formula, space group, system, measured, method, volume per atom [Å^3/atom]
CdMgTe₂, R3m, -0.75% biaxial strain in the (0001) plane, -, GGA-PBEsol, 33.5
Si₅Ge₃, P4̄3m, at 1.5 GPa, -, PET-MAD-S 1.6 (machine-learned potential), 20.7
SnAu₂InAg, P3m1, -1.2% biaxial strain in the (10-10) plane, -, PET-OMat-S (machine-learned potential), 22.7
BiLiSe₃, R3̄c, -, -, GGA-PBEsol, 24.1
Mg2TiGeO6, R3, +0.5% biaxial strain in the (0001) plane, -, MACE-MPA-0 (machine-learned potential), 10.4
potassium chloride, P6₃/mmc, -, "KCl (Fm-3m): volume 31.08 Å³/atom (298 K, diffraction)", PET-OMAD-S (machine-learned potential), 37.5
TiTaNbC3, I4mm, +1.6% biaxial strain in the (001) plane, -, CHGNet 0.3.0 (machine-learned potential), 11.2
ReWO₆, P4/mmm, at 6 GPa, -, vdW-DF-cx, 13.2
Cd₄S₂SeTe, P3m1, -, -, GGA-PBE, 29.4
Li2BiSbS4, Pmma, at 1 GPa, -, GGA-PBE, 20.7
NbSSe, P6₃mc, at 1 GPa, -, GFN1-xTB (tight binding), 16.4
titanium aluminide, R3̄m, -, -, GGA-PBE, 16.8